With WC, we obtain for lithium indium oxide (I4₁/amd) a calculated widest gap in the density of states around EF of 1.856 eV and a calculated energy of the lowest unoccupied state relative to the highest occupied state of 1.856 eV. Measurements on it find an optical gap of 4.0 eV (from a Tauc plot, at an unstated temperature, by diffuse reflectance, on a powder).